| crystal | space group | case | method | remark | result | experiment |
|---|---|---|---|---|---|---|
| Ga6AsP2Sb3 | C2/m | - | PBEsol+D3(BJ) | doubtful: it includes the strain energy of another functional's geometry | E$_{form}$ 0.0 eV atom⁻¹ | - |
| Zn$_{2}$Cu$_{2}$Ca$_{3}$P$_{4}$ | P$\bar{3}$m1, No. 164 | - | HISS | - | volume 19 Å³ per atom | volume = 18.71 Å³/atom (diffraction) |
| Sn$_{2}$CuNiCo | P3m1, No. 156 | +2% isotropic strain within the (11$\bar{2}$0) plane | GGA-PBEsol | - | lowest zone-center optical phonon frequency (negative if imaginary) 99.35 cm⁻¹ | - |
| NbS | P$\bar{6}$m2, No. 187 | - | DFT-LDA | - | volume 15 Å³ per atom | volume = 15.55 Å³/atom (diffraction) |
| GaLaSe$_{2}$ | P2$_{1}$, No. 4 | +2% isotropic strain within the (001) plane | SCAN | - | computed lowest direct band-gap energy E$_{dir}$ 1.113 eV | - |
| BiCo | P6$_{3}$/mmc, No. 194 | - | DFT-LDA | without LO-TO splitting | highest optical phonon frequency at Γ 239 cm⁻¹ | - |
| Al3PSb2 | Imm2 | - | PBE0-1/3+SOC | - | computed lowest direct band-gap energy E$_{dir}$ 2.629 eV | - |
| HfSSe | Pnma, No. 62 | - | r²SCAN | - | polycrystalline shear modulus in the Voigt-Reuss-Hill approximation 38.52 GPa; modulus of elasticity (Hill average) 100.1 GPa; ν$_{VRH}$ 0.299; longitudinal wave velocity of the polycrystalline aggregate 4.231 km s⁻¹; speed of sound (shear waves, polycrystal) 2.265 km s⁻¹ | - |